Calculated properties

F13Fe3Sn2 [C2] / PBE / volume: 15 Å³/atom
BrIIn2 [P4/mmm] / PBE / volume: 41 Å³/atom
CoO4Os [I-4] / PBE / volume: 20 Å³/atom
CdLi3Sb3Zn2 [Imm2] / r2SCAN+rVV10 / volume: 22 Å³/atom
Ca4FeO5 [C2/m] / r2SCAN+U / volume: 13 Å³/atom
ThIrAs [I41md] / PBE / volume: 22 Å³/atom
K2MnO4 (potassium manganate) [Fd-3m] / r2SCAN+U / volume: 16 Å³/atom [measured: K2MnO4 (Pnma): volume = 16.65 Å³/atom (diffraction)]
TlInS2 [P3121] / r2SCANh / volume: 30 Å³/atom [measured: TlInS2 (P63/mmc): volume = 23.43 Å³/atom (diffraction)]
AgAl2LiS4 [Pc] / PBE / volume: 21 Å³/atom
AlGaGd2O6 [R-3] / r2SCAN+rVV10 / volume: 11 Å³/atom
rhombohedral Al4C3 [R-3m] / r2SCAN+rVV10 / volume: 11 Å³/atom [measured: volume = 11.42 Å³/atom (diffraction)]
Be13K [Fm-3c] / r2SCAN+rVV10 / volume: 10 Å³/atom
Pd4Sb12Sn [Im-3] / r2SCAN / volume: 26 Å³/atom
PtO2 [Pa-3] / r2SCAN+rVV10 / volume: 10 Å³/atom
LaAg2Sn [Fm-3m] / PBE / volume: 24 Å³/atom
Cd3La2Pb3 [Pmmm] / r2SCAN / volume: 28 Å³/atom
BeF2 (beryllium fluoride) [Immm] / r2SCAN / volume: 20 Å³/atom [measured: BeF2 (P6222): volume = 12.43 Å³/atom (diffraction)]
Cu2Li3Mg3 [I-4m2] / r2SCAN / volume: 17 Å³/atom
LiNiPO4 (lithium nickel phosphate) [Cmcm] / HSE06 / volume: 10 Å³/atom [measured: LiNiPO4 (Pnma): volume = 9.81 Å³/atom (diffraction)]
HgAuTeCl [P21/m] / r2SCAN+rVV10 / volume: 29 Å³/atom
AlBaInSe4 [Ama2] / r2SCAN+rVV10 / volume: 30 Å³/atom
CoCs3FeO5 [C2221] / r2SCAN+U / volume: 21 Å³/atom
C3FLa2NaO9 [P-6m2] / r2SCAN+rVV10 / volume: 12 Å³/atom
PbCl2·2H2O [P1], no spin / r2SCAN+rVV10 / volume: 16 Å³/atom